LiCl·H2O (Cmcm): calculated and measured properties

Formation energy. Experiment gives -712.5 kJ/mol for LiH2ClO, or -1.477 eV/atom (formation enthalpy, powder, 298.15 K, National Bureau of Standards evaluation of thermochemical measurements). Calculations give -1.475 eV/atom with r2SCAN, -1.565 eV/atom with MACE-MPA-0+D3(BJ) (machine-learned potential), -1.436 eV/atom with PBEsol, -1.515 eV/atom with r2SCAN+rVV10, -1.371 eV/atom with PBE, -1.442 eV/atom with PBE+D3, -1.514 eV/atom with r2SCAN+D3, -1.415 eV/atom with SevenNet-0 (machine-learned potential) and -1.47 eV/atom with the RPA on formation and cohesion (on r2SCAN's orbitals).

Volume. Experiment gives 11.26 Å³/atom (173 K, diffraction) and 11.10 Å³/atom (diffraction). Calculations give 11.51 Å³/atom with PBE, 10.89 Å³/atom with PBE+D3, 10.81 Å³/atom with r2SCAN+rVV10, 11.27 Å³/atom with PET-OMat-S (machine-learned potential), 11.49 Å³/atom with SevenNet-0 (machine-learned potential), 10.77 Å³/atom with r2SCAN+D3, 10.71 Å³/atom with WC, 11.39 Å³/atom with MACE-MPA-0+D3(BJ) (machine-learned potential), 11.06 Å³/atom with r2SCAN and 10.72 Å³/atom with PBEsol.